DFT results

Y2Sc2GaN5 (R-3m), neutral Y vacancy, 30-atom cell, from the pure elements by TM (remark: doubtful: it includes the strain energy of another functional's geometry) => defect formation energy 8.7 eV
Mg3Bi2 (R-3c), (0001) surface, 14.3 Å film by MS-PBEl => calculated band gap 0.5 eV [experimental value: Mg3Bi2 (amorphous): optical gap 0.26 eV (film, 85 K, as deposited, unannealed, optical absorption)]
MgSiO₃ (No. 44), neutral O monovacancy (site 4 of 4), 30-atom cell by HSE06 => calculated widest gap near the Fermi level 4.615 eV, calculated gap between filled and empty levels 4.615 eV [experimental value: undoped MgSiO3 (enstatite, Pbca): band gap 8.8 eV (300 K, normal-incidence specular reflectance)]
Li3VO4 (P2/c) by SevenNet-l3i5 (machine-learned potential) => volume 9 Å³ per atom [experimental value: Li3VO4 (Pmn21): volume 10.65 Å³/atom (diffraction)]